1. FeB-type hafnium monosilicide, under biaxial strain of +1.2% in the (100) plane: PET-OMat-S (machine-learned potential) E(ε) − E(0) 4.100 meV atom⁻¹, average in-plane stress (tensile positive) 3.122 GPa
2. orthorhombic Ir7Pt (Cmmm, no. 65), biaxially strained by +2.4% in the (010) plane, cell otherwise fixed: rSCAN average DOS within approximately ±0.2 eV of the Fermi level 1.086 states/eV per atom
3. NaLaFeTaO6 (F-43m), at 9 GPa: PET-OMat-S (machine-learned potential) volume 11.3 Å^3/atom
4. orthorhombic Nb3MoO8 (Cmmm, no. 65): r²SCAN volume 11.7 Å^3/atom
5. 1T-HfSe2 (P-3m1), -3% biaxial strain in the (0001) plane: LDA E(ε) − E(0) 19.51 meV atom⁻¹, average in-plane stress (tensile positive) -4.393 GPa
6. monoclinic HfNb (C2/m, no. 12): MACE-MPA-0 (machine-learned potential) bulk elastic modulus 115 GPa
7. trigonal ordered SnS0.8Se1.2 (P-3m1, no. 164): HSE06 computed energy band gap 1.05 eV [lab value: SnS0.8Se1.2 (alloy, P-3m1): optical gap 1.53 eV (300 K, piezoreflectance)]
8. monoclinic Cs4PbSnSe6 (Cm, no. 8), biaxially strained by +3% in the (001) plane, cell otherwise fixed: LDA E(ε) − E(0) 7.029 meV atom⁻¹, average in-plane stress (tensile positive) 0.928 GPa
9. cubic cobalt hexafluorozirconate (Fm-3m, no. 225): PBE (remark: not the ground state) volume 16.8 Å^3/atom [lab value: volume 15.93 Å³/atom (diffraction)]
10. orthorhombic HfZrTi2N4 (Pmmm, no. 47), under biaxial strain of +1.2% in the (100) plane: PBEsol average DOS within approximately ±0.2 eV of the Fermi level 0.408 states/eV per atom, E(ε) − E(0) 5.334 meV atom⁻¹, average in-plane stress (tensile positive) 6.745 GPa
11. orthorhombic Mn2FeCo (Pmm2, no. 25): PBE (remark: doubtful; without LO-TO splitting) highest-frequency Γ mode without LO–TO splitting 313 cm-1
12. tetragonal Hg3SeTe2 (I-4m2, no. 119): r²SCAN volume 33.6 Å^3/atom
13. tetragonal barium titanium oxide, under biaxial strain of -0.75% in the (100) plane: PBEsol computed energy band gap 1.77 eV [lab value: unstrained BaTiO3 (P4mm): band gap 3.3 eV]
14. orthorhombic NbOS (Cmmm, no. 65): CHGNet 0.3.0 (machine-learned potential) volume 15.8 Å^3/atom
15. Y2Sc2AlInP6 (P2/m): r²SCAN computed energy band gap 0.00 eV
16. monoclinic Sr2Fe2Al (C2, no. 5): PBE volume 24.9 Å^3/atom